Calculated properties

- Fe3H4O2F8 (C2/m): DFT-LDA (remark: not the ground state) N(E) within ~0.4 eV of E_F 0.447 states/eV per atom, electron spin polarization in an energy window around E_F -93.78 %, largest single-site spin moment (m_max) 4.036 Bohr magnetons
- TlAuS2 (P4/mbm): hybrid DFT (HSE06) lattice parameter along the a axis 7.694 Å, c lattice constant 3.492 Å, crystal density 7.478 g/cm^3, ⟨d_NN⟩ 2.622 Å, minimum interatomic distance 2.354 Å
- MoNi2Si3 (R3m), (11-20) surface, 5.6 Å film: DFT (r2SCAN) N(E) within ~0.2 eV of E_F 0.694 states/eV per atom
- SnPbCdZnRb4 (Cm): DFT (PBEsol) transverse sound velocity v_t of the polycrystalline aggregate 1.211 km/s, Debye temperature from elastic constants 118.0 K
- GaInO3 (P61): MACE-MPA-0 (machine-learned potential) atomic volume 16.6 Å3/atom [experimental value: GaInO3 (P63/mmc): volume = 11.42 Å³/atom (diffraction)]
- Ni2MgSi2, (100) film, ≈11-Å-thick layer with the outermost Mg substituted by Sc, indices in the ordered crystal's lattice basis: DFT (PBEsol) N(E) within ~0.2 eV of E_F 0.546 states/eV per atom
- IrP2(010) surface (P21/c), 14.5 Å slab: DFT (r2SCAN) γ_surf 1.88 J/m²
- Ga4Au6Sr (P-6m2), tin on the gallium site (Sn_Ga) (9-fold site), 1 out of 12: DFT (r2SCAN) lattice parameter along the a axis 7.461 Å, c lattice constant 4.392 Å, mean distance between the dopant and its 9 nearest neighbours 2.904 Å, per-atom volume change ΔV/V_0 1.983 %
- Al2Ga2Co3 (R-3m): DFT (r2SCAN) atomic volume 12.7 Å3/atom
- FeAl6 (Cmcm), Ta substituting for Al (site 2 of 3), 1 in 24: DFT (r2SCAN) lattice parameter along the a axis 7.490 Å, lattice constant b 6.430 Å, c lattice constant 8.586 Å, per-atom volume change ΔV/V_0 0.676 %
- Be4NaAs3 (P4/mmm), neutral beryllium vacancy (V_Be), 64-atom supercell: hybrid DFT (HSE06) computed max. energy gap near E_F 0.671 eV, computed occupied-unoccupied gap 0.000 eV
- HfPbSc2O6 (R3), magnesium on the scandium site (Mg_Sc) (site 2 of 2), 1 out of 8: DFT (r2SCAN) energy of substitution 4.07 eV